First-principles data

Formula  Space group  Case  Functional  Remark  Result  expt.
SnSiO4  Pc, monoclinic  (001) biaxial strain, ε∥ = +2%, ε⊥ = 0  MACE-MPA-0 (machine-learned potential)  -  energy difference ΔE with respect to the unstrained lattice 3.336 meV/atom; average in-plane stress (tensile positive) 1.540 GPa  -
wurtzite InP  P6_3mc, hexagonal  -  Vashishta (force field)  -  lowest Γ-point phonon frequency excluding acoustic modes (imaginary reported as negative) 78.57 cm-1  -
TaNbP2  Cm, monoclinic  -  MACE-MPA-0 (machine-learned potential)  -  bulk elastic modulus 193 GPa  -
MnMoN2  P-6m2, hexagonal  -  MS2  not the ground state  electronic DOS in a window of about ±0.2 eV centered on the Fermi energy 0.467 states/eV per atom; average Fermi velocity 1.681 10⁵ m/s; degree of spin polarisation around EF 53.29 %; highest spin magnetic moment among all atomic sites 2.965 μB  -
In5Sb4As  R3m, rhombohedral  -  PET-MAD-S 1.6 (machine-learned potential)  -  bulk elastic modulus 46 GPa  -
Ti2CN  P4/mmm  +1.6% uniaxial strain along [100]  GFN1-xTB (tight binding)  -  energy difference ΔE with respect to the unstrained lattice 2.470 meV/atom; uniaxial tensile stress (negative in compression) 4.955 GPa  -
GaGeSiO6  P2, monoclinic  under biaxial strain of -0.75% in the (010) plane  DFT (LDA)  -  unit cell dimension a 5.200 Å; unit-cell edge length b 5.989 Å; lattice constant c 5.247 Å; mass density 3.076 g/cm^3; mean nearest-neighbour (NN) spacing 1.664 Å; minimum distance from Si to its nearest neighbors 1.602 Å  -
VWSe4  -  two-dimensional structure  r2SCAN+rVV10  -  electronic DOS in a window of about ±0.2 eV centered on the Fermi energy 0.300 states/eV per atom; degree of spin polarisation around EF -34.46 %; highest spin magnetic moment among all atomic sites 0.879 μB  -
Y2BiSbO7  Imma, orthorhombic  -  BLYP  doubtful: it includes the strain energy of another functional's geometry  formation energy -2.47 eV/atom  -
YB6  Pm-3m, cubic  -  CHGNet 0.3.0 (machine-learned potential)  -  atomic volume 9.9 Å³/atom  -
Ga4AlP4As  Imm2, orthorhombic  under biaxial strain of -0.8% in the (001) plane  DFT-PBEsol  -  atomic volume 20.5 Å³/atom  -
MgSnO2  P21/m  -  DFT-PBEsol  -  computed smallest direct gap 2.337 eV  -
Li3Fe3PdO8  R-3m, rhombohedral  under biaxial strain of +1.6% in the (0001) plane  hybrid DFT (HSE06)  -  magnetic moment per atom 1.00 Bohr magnetons per atom  -
NaFeF3  Cmcm, orthorhombic  FM state  DFT-PBEsol  -  computed VBM–CBM gap 0.00 eV  -
PbZnTe2  R3m, rhombohedral  using the HgZnTe2 cell parameters  AM05  -  computed smallest direct gap 1.300 eV  -
NaAlH4  I41/a  -4.5% biaxial strain in the (001) plane, other dimensions held  DFT-PBE  without LO-TO splitting  highest optical phonon frequency at Γ 1801 cm-1  unstrained NaAlH4 (I41/a): highest zone-centre phonon = 1762 cm⁻¹ (Raman)
ScPb2SbO6  P4/mmm, tetragonal  P4/mmm ordering, 33% unlike pairs  DFT-PBE  doubtful: it includes the strain energy of another functional's geometry  ΔE relative to the Fm-3m configuration 66.42 meV/atom  -
BAl2As3  P3m1, trigonal  -  HSE06@PBE  -  computed VBM–CBM gap 1.11 eV  -
La2MnAlO6  P4/mmm  at 4 GPa  SevenNet-0 (machine-learned potential)  -  atomic volume 11.5 Å³/atom  -
wurtzite ZnS  -  (0001) biaxial strain, ε∥ = -2.4%, ε⊥ = 0  HSE06@PBE  -  computed smallest direct gap 3.618 eV  unstrained ZnS (2H, P63mc): band gap = 3.91 eV (2 K, gap at Gamma)
GaAlAsSb  R3m, rhombohedral  -  DFT (LDA)  -  hole conductivity effective mass (directional harmonic mean) 0.121 mₑ; arithmetic mean of the Voigt and Reuss shear moduli 38.13 GPa; E_VRH 95.45 GPa; stiffness matrix element C11 122.3 GPa; stiffness matrix element C12 38.79 GPa; stiffness matrix element C13 31.27 GPa  -
MnAu2  I4/mmm, tetragonal  -  DFT-PBEsol  -  magnetic moment per atom 1.34 Bohr magnetons per atom  saturation moment per atom = 1.13 μB (tetragonal, in a saturating field, field-induced ferromagnetic state, fields up to 300 kOe, pulsed-field magnetization)
AlVO4  I-4m2, tetragonal  (100) biaxial strain, ε∥ = +1%, ε⊥ = 0  CHGNet 0.3.0 (machine-learned potential)  -  energy difference ΔE with respect to the unstrained lattice 1.781 meV/atom; average in-plane stress (tensile positive) 2.641 GPa  -
CrWB2  Amm2  -  DFT (LDA)  -  atomic volume 9.1 Å³/atom  -
CdHgZn2Te4  I-4, tetragonal  +2.25% [110] uniaxial strain, lateral dimensions fixed  HSE06@PBE  -  computed smallest direct gap 1.208 eV  -
GeSc2S2Te2  R3m, rhombohedral  -  DFT (r2SCAN)  -  electronic DOS in a window of about ±0.2 eV centered on the Fermi energy 0.695 states/eV per atom  -
Hf4ZrC5  I4/mmm  -  LDA (VWN)  -  electronic DOS in a window of about ±0.2 eV centered on the Fermi energy 0.140 states/eV per atom  -
Ga2O3  C2/c, monoclinic  -  DFT-PBE  -  atomic volume 13.5 Å³/atom  Ga2O3 (C2/m): volume = 10.44 Å³/atom (273 K, diffraction)
Li4SrSe2I2  P4/mmm, tetragonal  -  DFT-PBEsol  without LO-TO splitting  highest optical phonon frequency at Γ 417 cm-1  -
Hf3ZrO8  Pmm2, orthorhombic  ε_[010] = +3%, uniaxial  DFT-PBE  -  atomic volume 11.4 Å³/atom  -
MgCd2SnO4  Amm2, orthorhombic  ε_[010] = +2%, uniaxial  MACE-MPA-0+D3(BJ) (machine-learned potential)  doubtful: it relaxed to a cell whose proportions differ from the given one's by over 8%  atomic volume 14.7 Å³/atom  -
TiReS3Se  P3m1, trigonal  -  PBE+D3(BJ)  -  magnetic moment per atom 0.12 Bohr magnetons per atom  -